Calculated properties

CaHfN2 (P4/nmm); hybrid DFT (HSE06); calculated smallest valence-to-conduction band separation at the same k-point 2.89 eV; calculated density 6.51 g/cm^3
cubic Ba<sub>2</sub>MgMoO<sub>6</sub> (Fm-3m); r²SCAN+rVV10; calculated smallest valence-to-conduction band separation at the same k-point 2.55 eV; vs expt.: band gap 2.7 eV (powder, diffuse reflectance)
cubic VMnH<sub>6</sub> (F-43m); DFT (PBE); calculated smallest valence-to-conduction band separation at the same k-point 1.02 eV
orthorhombic BaMg<sub>3</sub>Te<sub>4</sub> (Ama2); hybrid DFT (HSE06); calculated smallest valence-to-conduction band separation at the same k-point 3.10 eV
orthorhombic DyYFe<sub>2</sub>O<sub>6</sub> (Pmc2<sub>1</sub>); r²SCAN+U (remark: 4f levels left out); calculated smallest valence-to-conduction band separation at the same k-point 2.69 eV
rhombohedral RbBiF<sub>6</sub> (R-3); DFT (PBE); calculated smallest valence-to-conduction band separation at the same k-point 2.93 eV
orthorhombic SnAs<sub>2</sub>S (Pmn2<sub>1</sub>); hybrid DFT (HSE06); calculated smallest valence-to-conduction band separation at the same k-point 1.00 eV
tetragonal RbMn<sub>2</sub>SbTe (I4mm); hybrid DFT (HSE06); calculated smallest valence-to-conduction band separation at the same k-point 1.58 eV
orthorhombic Na<sub>2</sub>SiN<sub>2</sub> (Ibam); hybrid DFT (HSE06); calculated smallest valence-to-conduction band separation at the same k-point 3.87 eV; calculated density 2.73 g/cm^3
monoclinic TiTaO<sub>4</sub> (C2/m); r²SCAN+U; calculated smallest valence-to-conduction band separation at the same k-point 0.57 eV
rhombohedral Cs<sub>2</sub>Pd<sub>3</sub>Se<sub>5</sub> (R-3m); HSEsol; calculated smallest valence-to-conduction band separation at the same k-point 1.72 eV; calculated density 5.55 g/cm^3; energy above the convex hull of competing phases 33 meV/atom
rhombohedral Mg<sub>4</sub>ZnS<sub>5</sub> (R-3m); hybrid DFT (HSE06); calculated smallest valence-to-conduction band separation at the same k-point 3.37 eV